First-principles data

Task: estimate the r²SCAN+rVV10 result for Sr$_{2}$K$_{2}$NiO$_{2}$Se$_{2}$ [#139].
Answer: calculated electronic band gap 0.00 eV

Q: What does HSE give for strontium aluminosilicate [#147]?
A: The calculated electronic band gap is 6.75 eV.

Task: estimate the HISS result for GeSnS$_{2}$Te$_{2}$ [#156] (lattice fixed to that of TiSnS$_{2}$Te$_{2}$).
Answer: calculated electronic band gap 0.00 eV

Q: What does HSE give for La$_{4}$CS$_{2}$ [#65]?
A: The calculated electronic band gap is 0.00 eV.

Task: estimate the HSE result for TaMo7 [I4/mmm].
Answer: calculated electronic band gap 0.00 eV

Q: What does r²SCAN give for SrCu$_{2}$O$_{2}$ (strontium copper oxide) [#141] (+1.5% isotropic strain within the (001) plane) (remark: doubtful: two programs disagree under PBEsol)?
A: The calculated electronic band gap is 2.18 eV.
As measured, unstrained SrCu2O2 (I41/amd) has a band gap of 3.3 eV (298 K).

Q: What does HSE give for Pt2B [I4/mcm] (on the lattice of Co2B)?
A: The calculated electronic band gap is 0.00 eV.

Task: estimate the HSE result for Al3InO4 [Amm2].
Answer: calculated electronic band gap 3.05 eV

Q: What does B1WC give for Ga$_{6}$PAs$_{5}$ [#21]?
A: The calculated electronic band gap is 1.45 eV.

Task: estimate the HLE17 result for Ba$_{2}$MgF$_{6}$ (barium magnesium fluoride) [#139] (+0.75% isotropic strain within the (001) plane).
Answer: calculated electronic band gap 8.48 eV

Task: estimate the HSE12 result for GePb$_{8}$C [#160].
Answer: calculated electronic band gap 0.00 eV

Q: What does HSE give for Y$_{2}$AlGaW$_{2}$O$_{12}$ [#147]?
A: The calculated electronic band gap is 4.79 eV.

Q: What does LDA give for Mg$_{3}$Hg$_{2}$Te$_{5}$ (magnesium mercury telluride) [#160] (at 2 gigapascals)?
A: The calculated electronic band gap is 0.54 eV.

Task: estimate the HSE result for ZrRu$_{2}$In intermetallic [#225].
Answer: calculated electronic band gap 0.00 eV

Task: estimate the HSE result for chalcopyrite silver aluminum selenide [#122] (at 0.5 gigapascals).
Answer: calculated electronic band gap 2.34 eV
When AgAlSe2 (I-42d) at ambient pressure is measured, the band gap is 2.55 eV.

Q: What does HSEsol give for CaMoN$_{2}$ (calcium molybdenum nitride) [#194]?
A: The calculated electronic band gap is 0.47 eV.